Within PBE+U, Fe9Co3O16 (P-4m2) is found to have a lattice parameter a of 6.021 angstrom and a lattice constant c of 8.573 angstrom.
Within r2SCAN, TiMo (R-3m) is found to have a volume of 16.2 A^3/atom.
ordered Mo$_{0.5}$W$_{0.5}$S$_2$ (P-6m2) was studied in PBE (remark: doubtful: it includes the strain energy of another functional's geometry), where its formation energy per atom equals -0.99 eV/atom.
Within PBE, ZnMnSeS (P3m1) ((0001) plane strained biaxially by +0.8%) is found to have a magnetic moment per atom of 1.25 Bohr magnetons per atom.
A sheet of TiSeTe (on the lattice of HfSeTe) was studied in PBEsol (remark: doubtful), where its N(E) within ~0.2 eV of E$_F$ equals 0.263 states/eV per atom.
Within r2SCAN, ordered Ge$_{2.5}$Sn$_{0.5}$N$_4$ (Pm) (+1% equibiaxial strain in (100), other strain components zero) is found to have an electron effective mass of 0.22 m₀.
Within RPBE, post-perovskite calcium iridate ((001) plane strained biaxially by +0.5%) is found to have a N(E) within ~0.2 eV of E$_F$ of 0.603 states/eV per atom, a spin polarization ratio near the Fermi energy of -8.25 % and a largest local magnetic moment (spin contribution) of 0.289 μB.
Ca$_2$AlBiO$_6$ (Fm-3m) (at 6 GPa) was studied in SCAN, where its volume equals 11.6 A^3/atom.
Within GLLB-SC, GaAl2N3 (P63mc) (+3.6% shear strain between [1-100] and [0001]) is found to have a hole effective mass (harmonic mean over directions) of 0.859 m₀.
Within PBE, Pb$_2$TiTaO$_6$ (P4/mmm) (ε_[100] = +1%, uniaxial) (remark: doubtful) is found to have a magnetic moment per atom of 0.02 Bohr magnetons per atom.
chromium niobate (I-4m2) was studied in PBEsol, where its magnetic moment per atom equals 0.49 Bohr magnetons per atom.
Within PBE, B2 CoTi (remark: doubtful; without LO-TO splitting) is found to have a maximum zone-center phonon frequency (no LO-TO splitting) of 216 cm⁻¹.
Within r2SCAN, YScV$_2$Si$_4$S$_4$ (I4mm) ((001) plane strained biaxially by +1.6%) is found to have a volume of 16.4 A^3/atom.
Within LDA, InGaPSb (Pm) (+0.75% biaxial strain in the (001) plane) is found to have a N(E) within ~0.2 eV of E$_F$ of 0.085 states/eV per atom.
Within HSE06@PBE, gold(III) sulfide (Fdd2) (remark: doubtful: the step to a band edge, which was taken from another method's bands, may not hold here) is found to have a calculated bandgap energy of 0.82 eV.
Nb$_2$NiCo$_3$ (P6$_3$/mmc) was studied in r2SCAN, where its N(E) within ~0.4 eV of E$_F$ equals 1.424 states/eV per atom.
Within r²SCAN+D3(BJ), CuAu-ordered In$_{0.5}$Ga$_{0.5}$Sb is found to have a calculated bandgap energy of 0.00 eV. When In0.5Ga0.5Sb (alloy, F-43m) is measured, the band gap is 0.34 eV.
Within LDA, Sn$_3$Ge$_2$Si (P3m1) is found to have a min. optical phonon freq. at Γ (imag. as negative) of 44.19 cm⁻¹.
cubic niobium carbide was studied in LDA, where its N(E) within ~0.2 eV of E$_F$ equals 0.363 states/eV per atom, its mean Fermi speed equals 8.151 10⁵ m/s, its directionally averaged bare plasma frequency equals 7.563 eV and its product of resistivity and electron mean free path, averaged over directions equals 7.073 10⁻¹⁶ Ω m².
LaY (P-6m2) (at 2 GPa) was studied in PET-MAD-S 1.6 (machine-learned potential), where its min. optical phonon freq. at Γ (imag. as negative) equals 63.35 cm⁻¹.
ZrCrMnOs (I-4m2) (on the lattice of ZrMoMnOs) was studied in r2SCAN, where its magnetic moment per atom equals 0.88 Bohr magnetons per atom.
Within MACE-MPA-0 (machine-learned potential), AuInPtSn (F-43m) is found to have a C11 of 98.07 GPa, a C12 of 82.33 GPa and a C44 of -5.39 GPa.
Pb2CaMoO6 (Fm-3m) was studied in r2SCAN, where its formation energy per atom equals -2.02 eV/atom.
Within PET-OMat-S (machine-learned potential), fluorite PrO$_2$ (Fm-3m) (at 8 GPa) is found to have a volume of 14.7 A^3/atom. Experimentally, PrO2 (Fm-3m) at ambient pressure has a volume of 13.08 Å³/atom (diffraction).